Crystal & Space group & Functional & Result & experiment \\
\hline
AlCaLiF$_6$ (LiCAF) & - & RPBE & incompressibility 58 GPa & - \\
orthorhombic Re$_2$P & Pnma & PBEsol & unit-cell parameter a 5.529 angstrom; unit-cell parameter b 2.925 angstrom; unit cell dimension c 10.005 angstrom & a = 5.54, b = 2.939, c = 10.04 Å (diffraction, on the paper's own axes) \\